DFT results

## monoclinic Ga2AlBN4 (space group Pm, monoclinic), on the lattice of In2AlBN4
DFT-LDA results
electron effective mass m*: 0.22 mₑ

## RbLaHf2O6 (space group P4/mmm)
SevenNet-l3i5 (machine-learned potential) results
Voigt–Reuss–Hill shear modulus: 89.90 GPa
VRH Young's modulus: 228.1 GPa
C11: 301.4 GPa
C12: 77.44 GPa
C13: 95.88 GPa
C33: 344.8 GPa

## Ge3Si3C2 (space group Pmm2), +1.2% biaxial strain in the (001) plane
GGA-PBEsol results
distance from germanium to the furthest atom in its first coordination sphere: 2.404 Å
strain component in the direction normal to (001): -1.051 %

## YSc2N3 (space group P-3m1)
GGA-PBE results
formation enthalpy: -1.78 eV/atom

## tetragonal cadmium fluoride (space group P42/mnm, tetragonal)
PET-OMat-S (machine-learned potential) results
V/N: 16.2 Å^3/atom
measured: CdF2 (Fm-3m): volume = 13.03 Å³/atom (diffraction)

## CaF2-type cobalt disilicide, at 15 GPa
DFT-LDA results
V/N: 11.5 Å^3/atom
measured: CoSi2 (Fm-3m) at ambient pressure: volume = 12.87 Å³/atom (diffraction)

## monoclinic W2MoS6 (space group Cm, monoclinic)
PBE+D3(BJ) results
a-axis length: 12.17 Å
b-axis lattice constant: 3.156 Å
lattice parameter c: 9.452 Å
mass density: 6.994 g/cm³
average nearest-neighbor distance: 2.403 Å
interaxial angle β in the conventional cell: 120.9 degrees

## rock-salt indium nitride, started as rocksalt
DFT-LDA results
theoretical energy band gap: 0.18 eV
measured: InN (P63mc): band gap = 0.7 eV (photoluminescence)

## Mg4Bi2Se (space group P4/mmm)
WC results
near-Fermi-level density of states (DOS, window half-width ≈ 0.2 eV): 0.375 states/eV per atom

## orthorhombic MgW (space group Cmmm, orthorhombic)
PET-OMAD-S (machine-learned potential) results
remark: without LO-TO splitting
maximum zone-center phonon frequency (no LO-TO splitting): 287 cm-1

## tetragonal TeSe (space group P4/mmm, tetragonal)
GGA-PBEsol results
near-Fermi-level density of states (DOS, window half-width ≈ 0.4 eV): 0.605 states/eV per atom

## orthorhombic Ni2InCrO5 (space group Cmcm, orthorhombic)
PBE+U results
formation enthalpy: -1.51 eV/atom

## Ga3Al2As2Sb3 (space group Imm2)
HSE06@PBE results
theoretical energy band gap: 1.00 eV

## ZrTaAlC (space group P-3m1)
PET-OMat-S (machine-learned potential) results
remark: without LO-TO splitting
maximum zone-center phonon frequency (no LO-TO splitting): 636 cm-1

## monoclinic Al5P4As (space group Cm, monoclinic)
r²SCAN results
⟨d⟩ from the Al site to its 4 NNs: 2.387 Å

## tetragonal Pb3HfSn2O9 (space group P4/mmm, tetragonal)
revPBE results
theoretical energy band gap: 1.63 eV

## MoSSe, two-dimensional (2D) nanosheet
PBE+rVV10L results
remark: without LO-TO splitting
maximum zone-center phonon frequency (no LO-TO splitting): 431 cm-1

## Ga2AlNAs2 (space group I-4m2)
GGA-PBEsol results
mass density: 4.965 g/cm³
average nearest-neighbor distance: 2.247 Å
a-axis length: 3.745 Å
lattice parameter c: 15.75 Å
⟨d⟩ from the N site to its 4 NNs: 2.097 Å

## HgB2TiO6 (space group R-3), -1.5% biaxial strain in the (0001) plane
GGA-PBE results
E_strain: 4.072 meV/atom
average in-plane stress (tensile positive): -3.950 GPa

## orthorhombic lead titanate (space group Amm2, orthorhombic), -0.75% biaxial strain in the (001) plane
GGA-PBE results
softest optical mode frequency at q = 0 (negative if unstable): 72.42 cm-1

## monoclinic PtNi3GeSi3 (space group Pm, monoclinic), +3% uniaxial strain along [100], other dimensions held
GGA-PBE results
near-Fermi-level density of states (DOS, window half-width ≈ 0.2 eV): 0.315 states/eV per atom

## tetragonal sodium lanthanum titanate (space group I-42m, tetragonal), +4.5% shear strain between [110] and [001]
GGA-PBEsol results
remark: doubtful
direction-averaged hole mass m_h (harmonic mean): 1.919 mₑ

## monoclinic Ge3Si3N8 (space group Pm, monoclinic), -1% uniaxial strain along [001]
rev-vdW-DF2 results
direction-averaged hole mass m_h (harmonic mean): 1.240 mₑ

## body-centered cubic tantalum
RPBE results
C44: 79.63 GPa
measured: C44 = 82.55 GPa (cubic, single crystal, 298 K)

## monoclinic Al2Ga2P3As (space group Pm, monoclinic), +0.8% uniaxial strain along [100]
GGA-PBEsol results
distance from gallium to the furthest atom in its first coordination sphere: 2.456 Å
average transverse strain: -0.151 %

## 10H-zinc sulfide (space group P63mc, hexagonal), +1.5% biaxial strain in the (10-10) plane
Stillinger-Weber (force field) results
E_strain: 2.524 meV/atom
average in-plane stress (tensile positive): 1.346 GPa

## rhombohedral LaScB2O6 (space group R-3, rhombohedral), +1.5% uniaxial strain along [11-20]
MACE-MPA-0 (machine-learned potential) results
V/N: 12.1 Å^3/atom

## Sn2Ge5Se7 (space group C2/m), -3% uniaxial strain along [001]
SevenNet-l3i5 (machine-learned potential) results
V/N: 24.2 Å^3/atom

## anhydrite II (calcium sulfate)
GGA-PBEsol results
theoretical minimum direct energy gap: 6.568 eV

## monoclinic MoCrO6 (space group Pm, monoclinic)
LDA+U results
remark: doubtful: it relaxed to a cell whose proportions differ from the given one's by over 8%
theoretical energy band gap: 1.88 eV

## trigonal Au3Cu3In2Sn (space group P3m1, trigonal), on the lattice of Au3Ag3In2Sn
GGA-PBE results
average nearest-neighbor distance: 2.765 Å
⟨d⟩ from the Cu site to its 10 NNs: 2.978 Å

## HfZr2SiO8 (space group Cm)
WC results
electron effective mass m*: 0.94 mₑ